Calculated properties

Task: estimate the GGA-PBEsol result for Al₄Ta₃C₆ in R3̄m, #166.
Answer: cell volume per atom 11.1 Å^3/atom

Task: estimate the mBJ result for Al₅P₃As₂ in I4̄m2, #119 (remark: doubtful).
Answer: me* 0.38 m0

Task: estimate the MS2 result for Ge₂Ga₂Se₅ in P3̄m1, #164 (remark: doubtful: it includes the strain energy of another functional's geometry).
Answer: formation energy from the elements -0.33 eV/atom

Task: estimate the rev-vdW-DF2 result for Ge₈S₂Se₅Te in Pm, #6 (+2% uniaxial strain parallel to [100]).
Answer: longest center-to-vertex distance in the Te coordination polyhedron 2.789 Å and average transverse strain -0.621 %

Q: What does GGA-PBEsol give for Hf2ZrGeO8 in Amm2?
A: The me* is 0.74 m0.

Q: What does r²SCAN give for MgO in F-43m?
A: The cell volume per atom is 11.8 Å^3/atom.
Experimentally, MgO (Fm-3m) has a volume of 9.35 Å³/atom (300 K, diffraction).

Q: What does GGA-PBE give for Nb₅VN₃ in Cm, #8 (+1.5% (001) biaxial strain)?
A: The longest center-to-vertex distance in the Nb coordination polyhedron is 2.222 Å and the εzz (z normal to the (001) plane) is -1.242 %.

Task: estimate the GGA-PBEsol result for a sheet of GeSe.
Answer: wavenumber of the lowest-lying optical phonon at the Brillouin zone centre (negative if imaginary) 72.99 1/cm